DFT results

rhombohedral LiNO3 (lithium nitrate) in R-3c; r2SCAN (remark: without LO-TO splitting); highest optical phonon frequency at Γ: 1406 cm⁻¹; vs experimental value: highest zone-centre phonon 1385 cm⁻¹ (single crystal, polarized Raman spectroscopy)
rhombohedral AgNbS3 in R3c; r2SCAN; volume per atom: 20.7 Å3/atom
TaNb2N3 in Amm2, -1.5% uniaxial strain along [100]; PET-MAD-S 1.6 (machine-learned potential); volume per atom: 10.8 Å3/atom
ordered InCl0.5Br0.5, isolated sheet; WC; electron effective mass m*: 0.34 m_0